Computed values

Formula & Symmetry & Case & lab value & Theory & Remark & Result \\
\hline
LiTaP₃O₁₀H & C2, No. 5 & - & - & DFT (PBEsol) & - & ρ_calc 3.287 g/cm3; average nearest-neighbour interatomic distance 1.543 Å; a-axis lattice constant 8.672 Å; b-axis lattice constant 9.890 Å; c-axis lattice parameter 6.325 Å; conventional unit cell angle β 124.6 deg \\
antiperovskite Ca3PbO & Pm-3m & - & a = 4.85 Å (single crystal, 295 K, single-crystal X-ray diffraction) & DFT (PBEsol) & - & ρ_calc 5.164 g/cm3; average nearest-neighbour interatomic distance 2.598 Å; a-axis lattice constant 4.798 Å; average distance from the Ca site to its 2 nearest neighbors 2.399 Å \\
KAlHf₂O₆ & Fm3̄m, No. 225 & - & - & DFT (PBE) & - & ρ_calc 6.135 g/cm3; average nearest-neighbour interatomic distance 2.234 Å; a-axis lattice constant 8.252 Å; average distance from the Al site to its 12 nearest neighbors 2.918 Å \\
ScTlGe & F4̄3m, No. 216 & - & - & DFT (PBE) & - & ρ_calc 6.794 g/cm3; average nearest-neighbour interatomic distance 2.946 Å; a-axis lattice constant 6.802 Å; average distance from the Tl site to its 8 nearest neighbors 2.946 Å \\
Pd₂RuNiGe₂ & P6̄m2, No. 187 & - & - & DFT (PBEsol) & - & ρ_calc 10.49 g/cm3; average nearest-neighbour interatomic distance 2.488 Å; a-axis lattice constant 4.175 Å; c-axis lattice parameter 5.430 Å; average distance from the Ru site to its 3 nearest neighbors 2.411 Å \\
LaLuIn₂O₆ & I4̄2m, No. 121 & - & - & r2SCAN meta-GGA & - & ρ_calc 7.918 g/cm3; average nearest-neighbour interatomic distance 2.162 Å; a-axis lattice constant 5.744 Å; c-axis lattice parameter 8.131 Å; average distance from the In site to its 6 nearest neighbors 2.117 Å \\
RhCo₃ & P6̄m2, No. 187 & - & - & DFT (PBEsol) & - & ρ_calc 10.27 g/cm3; average nearest-neighbour interatomic distance 2.455 Å; a-axis lattice constant 2.550 Å; c-axis lattice parameter 8.029 Å; average distance from the Rh site to its 12 nearest neighbors 2.554 Å \\
Zn2SiO4 & Fd-3m & - & Zn2SiO4 (willemite, R-3): density = 3.9 g/cm³ & DFT (PBEsol) & - & ρ_calc 5.446 g/cm3; average nearest-neighbour interatomic distance 1.792 Å; a-axis lattice constant 8.161 Å; shortest Zn nearest-neighbor distance 2.098 Å \\
Ge₂BiSb₃S₈ & Cm, No. 8 & - & - & rev-vdW-DF2 & - & ρ_calc 4.976 g/cm3; average nearest-neighbour interatomic distance 2.510 Å; a-axis lattice constant 30.24 Å; b-axis lattice constant 3.512 Å; c-axis lattice parameter 6.133 Å; conventional unit cell angle β 90.11 deg \\
CsKZnSe₂ & P4̄m2, No. 115 & - & - & DFT (PBEsol) & - & ρ_calc 4.218 g/cm3; average nearest-neighbour interatomic distance 2.905 Å; a-axis lattice constant 4.761 Å; c-axis lattice parameter 6.867 Å; average distance from the Zn site to its 4 nearest neighbors 2.649 Å \\
Co₄NiIrCu₂ & P2/m, No. 10 & - & - & DFT (PBEsol) & - & ρ_calc 11.33 g/cm3; average nearest-neighbour interatomic distance 2.480 Å; a-axis lattice constant 4.321 Å; b-axis lattice constant 2.533 Å; c-axis lattice parameter 8.356 Å; conventional unit cell angle β 100.6 deg \\
Lu₂YAlO₆ & I4/m, No. 87 & - & - & DFT (PBEsol) & - & ρ_calc 7.909 g/cm3; average nearest-neighbour interatomic distance 1.986 Å; a-axis lattice constant 5.518 Å; c-axis lattice parameter 7.750 Å; average distance from the Y site to its 6 nearest neighbors 2.155 Å \\
In₂NiSn & Fm3̄m, No. 225 & - & - & DFT (PBE) & - & ρ_calc 7.651 g/cm3; average nearest-neighbour interatomic distance 3.061 Å; a-axis lattice constant 7.070 Å; average distance from the In site to its 8 nearest neighbors 3.061 Å \\
MgZn₂S₃ & P3m1, No. 156 & - & - & DFT-LDA & - & ρ_calc 3.528 g/cm3; average nearest-neighbour interatomic distance 2.315 Å; a-axis lattice constant 3.812 Å; c-axis lattice parameter 9.395 Å; average distance from the S site to its 4 nearest neighbors 2.340 Å \\
S & P3₁21, No. 152 & - & S (phase not stated): density = 1.99 g/cm³ (fused) & DFT (PBEsol) & - & ρ_calc 2.137 g/cm3; average nearest-neighbour interatomic distance 2.069 Å; a-axis lattice constant 4.436 Å; c-axis lattice parameter 4.387 Å; average distance from the S site to its 2 nearest neighbors 2.069 Å \\
InGe₂TaO₆ & Fm3̄m, No. 225 & - & - & DFT-LDA & - & ρ_calc 6.933 g/cm3; average nearest-neighbour interatomic distance 2.135 Å; a-axis lattice constant 8.013 Å; average distance from the In site to its 6 nearest neighbors 2.061 Å \\
NbZn₂ & Fd3̄m, No. 227 & - & - & DFT (PBE) & - & ρ_calc 8.211 g/cm3; average nearest-neighbour interatomic distance 2.664 Å; a-axis lattice constant 7.126 Å; average distance from the Nb site to its 16 nearest neighbors 2.987 Å \\
TiO₂ & P3₂21, No. 154 & - & TiO2 (tetragonal): density = 4.24 g/cm³ (X-ray) & DFT (PBEsol) & - & ρ_calc 2.244 g/cm3; average nearest-neighbour interatomic distance 1.808 Å; a-axis lattice constant 5.713 Å; c-axis lattice parameter 6.273 Å; average distance from the Ti site to its 4 nearest neighbors 1.808 Å \\
Al4Ga3BN8 & Pm & - & - & DFT (PBE) & - & ρ_calc 4.367 g/cm3; average nearest-neighbour interatomic distance 1.826 Å; a-axis lattice constant 5.371 Å; b-axis lattice constant 3.111 Å; c-axis lattice parameter 10.01 Å; conventional unit cell angle β 90.42 deg \\
Fe₃Sn & P6₃/mmc, No. 194 & - & a = 5.46 Å (Ni3Sn type, high-temperature phase) & DFT (PBEsol) & - & ρ_calc 8.970 g/cm3; average nearest-neighbour interatomic distance 2.512 Å; a-axis lattice constant 5.351 Å; c-axis lattice parameter 4.274 Å; average distance from the Sn site to its 12 nearest neighbors 2.696 Å \\
ZnSnN₂ & P3m1, No. 156 & - & - & DFT (PBE) & - & ρ_calc 6.257 g/cm3; average nearest-neighbour interatomic distance 2.065 Å; a-axis lattice constant 3.424 Å; c-axis lattice parameter 5.544 Å; average distance from the Sn site to its 4 nearest neighbors 2.115 Å \\
PtCoSi₂ & P2₁/m, No. 11 & - & - & DFT (PBE) & - & ρ_calc 9.533 g/cm3; average nearest-neighbour interatomic distance 2.329 Å; a-axis lattice constant 5.274 Å; b-axis lattice constant 3.448 Å; c-axis lattice parameter 5.943 Å; conventional unit cell angle β 90.69 deg \\
NbS₂ & P4₂/mnm, No. 136 & - & NbS2 (phase not stated): density = 4.4 g/cm³ & DFT (PBEsol) & - & ρ_calc 4.399 g/cm3; average nearest-neighbour interatomic distance 2.409 Å; a-axis lattice constant 6.003 Å; c-axis lattice parameter 3.290 Å; average distance from the Nb site to its 6 nearest neighbors 2.434 Å \\
cubic SrTiO₃ & Pm3̄m, No. 221 & +1.6% biaxial strain in the (001) plane & unstrained SrTiO3 (tausonite, cubic perovskite, Pm-3m): density = 5.12 g/cm³ & DFT-LDA & - & ρ_calc 5.171 g/cm3; average nearest-neighbour interatomic distance 2.098 Å; shortest Sr nearest-neighbour distance 2.741 Å; distance from strontium to the furthest atom in its first coordination sphere 2.774 Å; (001) out-of-plane strain -0.875 % \\
NaBaTiBiO₆ & F4̄3m, No. 216 & -2% uniaxial strain along [001] & - & DFT (PBE) & - & ρ_calc 6.293 g/cm3; average nearest-neighbour interatomic distance 2.159 Å; shortest O nearest-neighbour distance 1.932 Å; distance from oxygen to the furthest atom in its first coordination sphere 2.116 Å; mean ε_trans 0.444 % \\
MnAl & Pm3̄m, No. 221 & - & a = 2.98 Å (CsCl type); MnAl (τ (L1_0), P4/mmm): density = 5.2 g/cm³ & DFT (PBE) & not the ground state & ρ_calc 5.152 g/cm3; average nearest-neighbour interatomic distance 2.579 Å; a-axis lattice constant 2.978 Å; average distance from the Al site to its 8 nearest neighbors 2.579 Å \\
MgSc₂GeO₆ & P4/mmm, No. 123 & - & - & DFT (PBEsol) & - & ρ_calc 4.601 g/cm3; average nearest-neighbour interatomic distance 1.954 Å; a-axis lattice constant 3.700 Å; c-axis lattice parameter 7.456 Å; average distance from the Sc site to its 12 nearest neighbors 2.635 Å \\
Sn & P6₃/mmc, No. 194 & - & Sn (β, I41/amd): density = 7298.4 kg/m³ (288 K) & DFT (PBE) & - & ρ_calc 5.366 g/cm3; average nearest-neighbour interatomic distance 2.874 Å; a-axis lattice constant 4.700 Å; c-axis lattice parameter 15.36 Å; average distance from the Sn site to its 4 nearest neighbors 2.879 Å \\
CdZn₂OTe₂ & Cm, No. 8 & - & - & r2SCAN meta-GGA & - & ρ_calc 6.105 g/cm3; average nearest-neighbour interatomic distance 2.254 Å; a-axis lattice constant 13.56 Å; b-axis lattice constant 4.056 Å; c-axis lattice parameter 5.479 Å; conventional unit cell angle β 111.7 deg \\
AlLuO₃ & P3̄m1, No. 164 & - & AlLuO3 (Pnma): density = 8.4 g/cm³ (298 K, Ce-activated) & DFT (PBEsol) & - & ρ_calc 7.875 g/cm3; average nearest-neighbour interatomic distance 2.065 Å; a-axis lattice constant 3.282 Å; c-axis lattice parameter 11.30 Å; average distance from the Al site to its 7 nearest neighbors 2.127 Å \\
ZrSSe & P6̄m2, No. 187 & - & - & PBE+D3(BJ) & - & ρ_calc 4.919 g/cm3; average nearest-neighbour interatomic distance 2.636 Å; a-axis lattice constant 3.594 Å; average distance from the Zr site to its 6 nearest neighbors 2.636 Å \\
Mg3O2Te & P-3m1 & - & - & DFT (PBE) & - & ρ_calc 4.372 g/cm3; average nearest-neighbour interatomic distance 2.356 Å; a-axis lattice constant 3.344 Å; c-axis lattice parameter 9.118 Å; average distance from the Te site to its 6 nearest neighbors 2.943 Å \\